{"formula": "rhombohedral Nb₃N₂", "sg": "R3̄m", "xc": "PET-MAD-S 1.6 (machine-learned potential)", "mean atomic volume [Å³/atom]": 12.6}
{"formula": "monoclinic NbZr₅N₆", "sg": "C2/m", "xc": "PET-MAD-S 1.6 (machine-learned potential)", "mean atomic volume [Å³/atom]": 12.0}
{"formula": "trigonal MgSiAs₂", "sg": "P3m1", "xc": "DFT (r2SCAN)", "mean atomic volume [Å³/atom]": 24.0}
{"formula": "tetragonal AgInTe₂", "sg": "P4/mmm", "experiment": "AgInTe2 (I-42d): volume = 33.02 Å³/atom (diffraction)", "xc": "r²SCAN+D4", "mean atomic volume [Å³/atom]": 26.9}
{"formula": "rhombohedral Ga₅ScN₆", "sg": "R3", "xc": "DFT (PBEsol)", "mean atomic volume [Å³/atom]": 11.8}
{"formula": "Ti2C", "sg": "Fd-3m", "case": "-1.5% biaxial strain in the (001) plane", "xc": "DFT (PBE)", "mean atomic volume [Å³/atom]": 13.2}
{"formula": "monoclinic PtCu₃Sn₄", "sg": "P2/m", "case": "-2% biaxial strain in the (010) plane", "xc": "DFT (LDA)", "mean atomic volume [Å³/atom]": 18.1}
{"formula": "HgTe", "sg": "P3221", "experiment": "HgTe (F-43m): volume = 33.85 Å³/atom (diffraction)", "xc": "PET-OMat-S+D3(BJ) (machine-learned potential)", "mean atomic volume [Å³/atom]": 30.4}
{"formula": "hexagonal SiC", "sg": "P6̄m2", "experiment": "SiC (24-layer polytype, R3m): volume = 10.37 Å³/atom (diffraction)", "xc": "GFN1-xTB (tight binding)", "mean atomic volume [Å³/atom]": 9.8}
{"formula": "monoclinic AlBN₂", "sg": "Cm", "case": "at 8 GPa", "xc": "rev-vdW-DF2", "mean atomic volume [Å³/atom]": 9.3}
{"formula": "orthorhombic In₃AlP₄", "sg": "Amm2", "case": "-2% uniaxial strain along [010]", "xc": "DFT (PBE)", "mean atomic volume [Å³/atom]": 24.7}
{"formula": "HgIn2Se4", "sg": "I-4", "case": "+1.5% biaxial strain in the (001) plane", "experiment": "unstrained HgIn2Se4 (I-4): volume = 28.00 Å³/atom (diffraction)", "xc": "DFT (r2SCAN)", "mean atomic volume [Å³/atom]": 29.8}
{"formula": "orthorhombic YTaO₄", "sg": "Cmmm", "experiment": "YTaO4 (P2/c): volume = 12.21 Å³/atom (diffraction)", "xc": "optB88-vdW", "mean atomic volume [Å³/atom]": 13.4}
{"formula": "orthorhombic Nb₂CSi", "sg": "Pmmn", "case": "at 12 GPa", "xc": "DFT (PBE)", "mean atomic volume [Å³/atom]": 13.5}
{"formula": "trigonal NbVC", "sg": "P3m1", "xc": "vdW-DF-C09", "mean atomic volume [Å³/atom]": 12.3}
{"formula": "trigonal CaMn₂PAs", "sg": "P3m1", "case": "at 8 GPa", "xc": "DFT (PBEsol)", "mean atomic volume [Å³/atom]": 16.4}
{"formula": "monoclinic W₃TaSi₅", "sg": "Cm", "xc": "DFT (r2SCAN)", "mean atomic volume [Å³/atom]": 14.5}
{"formula": "monoclinic HfPtS₄", "sg": "P2/m", "case": "+1.5% biaxial strain in the (100) plane", "xc": "optB88-vdW", "mean atomic volume [Å³/atom]": 21.1}
{"formula": "hexagonal AgAl₃", "sg": "P6̄m2", "xc": "DFT (PBEsol)", "mean atomic volume [Å³/atom]": 16.3}
{"formula": "cubic V₂WMo", "sg": "Fm3̄m", "xc": "DFT (PBE)", "mean atomic volume [Å³/atom]": 14.6}
{"formula": "monoclinic RuNi₃Ge₂Si₂", "sg": "Pm", "xc": "DFT (PBE)", "mean atomic volume [Å³/atom]": 13.4}
{"formula": "tetragonal YScN₂", "sg": "P4/mmm", "xc": "DFT (PBE)", "mean atomic volume [Å³/atom]": 13.2}
{"formula": "BeTe", "sg": "F-43m", "xc": "DFT (PBE)", "mean atomic volume [Å³/atom]": 22.8}
{"formula": "monoclinic Bi₂RuFeO₆", "sg": "C2/m", "case": "at 1.5 GPa", "xc": "DFT (r2SCAN)", "mean atomic volume [Å³/atom]": 12.6}
{"formula": "orthorhombic In₄N₃As", "sg": "Amm2", "xc": "DFT (PBE)", "mean atomic volume [Å³/atom]": 19.1}
{"formula": "monoclinic CoPdNi₂Ge₄", "sg": "Pm", "case": "-2.4% biaxial strain in the (001) plane", "xc": "DFT (PBEsol)", "mean atomic volume [Å³/atom]": 13.4}
{"formula": "orthorhombic WMo₃N₂", "sg": "Imm2", "xc": "PET-OMat-S (machine-learned potential)", "mean atomic volume [Å³/atom]": 12.2}
{"formula": "hexagonal NbPI", "sg": "P6̄m2", "xc": "DFT (LDA)", "mean atomic volume [Å³/atom]": 23.6}
{"formula": "tetragonal HfZrGe₂O₈", "sg": "I4̄", "case": "-4.5% biaxial strain in the (001) plane", "xc": "MACE-MPA-0 (machine-learned potential)", "mean atomic volume [Å³/atom]": 10.2}
{"formula": "alpha-GeSe", "sg": "Pnma", "experiment": "volume = 22.57 Å³/atom (diffraction)", "xc": "rev-vdW-DF2", "mean atomic volume [Å³/atom]": 23.6}
{"formula": "monoclinic In₂GaN₃", "sg": "Cm", "xc": "RPBE", "mean atomic volume [Å³/atom]": 15.2}
{"formula": "cubic Laves phase NaAu₂", "case": "at 10 GPa", "experiment": "NaAu2 (Fd-3m) at ambient pressure: volume = 20.16 Å³/atom (diffraction)", "xc": "DFT (PBE)", "mean atomic volume [Å³/atom]": 18.9}